YbHgSn (space group P6₃mc) | phonons alone in r2SCAN, at 300 K | mean free path of electrons at 300 K in r2SCAN: 13.4 nm
NbNS (space group P2₁/m) | DD-r2SCANH with spin-orbit coupling | excess of the least direct gap over the band gap by DD-r2SCANH: 0.00 eV
MgCuP (space group Pnma) | r2SCAN+rVV10 | electron effective mass: 0.35 m_e
Sr3MgGe2O8 (space group C2/c), start: r²SCAN | GW (G₀W₀@r2SCAN) | calculated band gap: 6.72 eV
NaPd₂In (space group Cmmm), non-spin-polarized | r2SCAN | density: 8.50 g/cm³ | cohesive energy: 3.31 eV/atom | states at Fermi level: 0.306 per eV per atom
GaC₂N₃ (space group Cmcm) | optB86b-vdW | density: 2.50 g/cm³
MnPd₂As (space group Fm3̄m) | r2SCAN | spin polarisation of the current: 29 % | lowest plasma frequency of any direction: 5.18 eV | highest plasma frequency of any direction: 5.18 eV | resistivity times mean free path: 12.3 10⁻¹⁶ Ω m² | resistivity times mean free path, along the best axis: 12.3 10⁻¹⁶ Ω m² | resistivity times mean free path, along the worst axis: 12.3 10⁻¹⁶ Ω m²
NaIO₃ (space group R3c) | r2SCAN | volume: 15.6 Å³/atom [experiment: NaIO3 (Pna21): volume = 14.94 Å³/atom (diffraction)]
Na2UO4 (space group Pbam), temperature: 300 | Boltzmann equation in r2SCAN | mean lattice thermal conductivity at 300 K by the Boltzmann equation in r2SCAN: 4.09 W/(m K)
Sr₂IrSiC₆ (space group P6̄m2) | r2SCAN, from the optical spectrum | plasma energy of the free electrons: 4.62 eV
BaPtSe₂ (space group P4/mbm) | HSE06 | calculated least direct gap: 2.37 eV
Ca2PbSnSe4 (space group Cmmm) | derived from perturbation theory for the dielectric response (r2SCAN) | largest principal refractive index: 3.86 | mean Born charge of Pb: 5.28 e